DFT results

optB88-vdW predicts that Li2ZnSnS4 (space group I-42m) has a computed direct band gap of 1.682 eV. Experimentally, Li2ZnSnS4 (Pc) has a band gap of 2.87 eV (powder, diffuse reflectance).
r²SCAN gives L10 NiCu a softest optical mode frequency at q = 0 (negative if unstable) of 197.8 1/cm.
GGA-PBEsol predicts that Ti3N2P2 (space group P2_1/m) has a DOS within ~0.4 eV of E_F of 0.215 states/eV per atom.
CHGNet 0.3.0 (machine-learned potential) predicts that Ag (space group C2/m) (-2.4% biaxial strain in the (001) plane) has an atomic volume of 18 Å^3/atom. Experimentally, unstrained Ag (Fm-3m) has a volume of 16.87 Å³/atom (diffraction).
LDA gives monoclinic WO3 (space group P2_1/c) (-2% uniaxial strain along [010]) a computed direct band gap of 1.306 eV. As measured, unstrained WO3 (P21/c) has a smallest direct gap of 3.5 eV (direct optical gap, photoelectrochemical).
GGA-PBEsol gives Cd4HgS5 (space group Imm2) (+1% biaxial strain in the (001) plane) a first-shell S bond distance (max.) of 2.547 Å and a strain perpendicular to the (001) plane of -1.507 %.
rVV10 gives WVS3Se (space group P3m1) (on the lattice of WMoS3Se) a magnetic moment per atom of 0.1 μB per atom.
AM05 gives TiMo (space group Cmmm) (+1% biaxial strain in the (001) plane) an atomic volume of 16 Å^3/atom.